First-principles data

monoclinic TiSiO<sub>4</sub> in P2 / HSE06 / computed band-gap energy 5.79 eV
tetragonal BaFe2As2 in I4/mmm / SCAN (remark: doubtful) / mean atomic volume 19.2 Å³ per atom; vs experiment: volume = 20.43 Å³/atom (293 K, diffraction)
orthorhombic VCaAsBr in Pmm2 / PET-OMat-S (machine-learned potential) / mean atomic volume 25.8 Å³ per atom
MnZn3 in P63/mmc, -1% uniaxial strain along [1-100] / PBEsol / mean lateral strain ε<sub>lat</sub> 0.330 %
Ta2NbWC4 in P-6m2, -2% biaxial strain in the (0001) plane / r2SCAN / density of states N(E) averaged over approximately E<sub>F</sub> ± 0.2 eV 0.605 states/eV per atom / E<sub>strain</sub> 20.77 meV/atom / half-trace of the in-plane stress tensor (compression negative) -15.12 GPa
InCuAsCl, ultrathin sheet / RPBE (remark: doubtful) / vacuum work function 4.43 eV
monoclinic Bi<sub>3</sub>Sb in Cm, uniaxial strain ε = +1.5% along [100] / PBE / computed band-gap energy 0.00 eV
Ti3Nb2C2N3 in R3m / MACE-MPA-0 (machine-learned potential) / bulk elastic modulus 294 GPa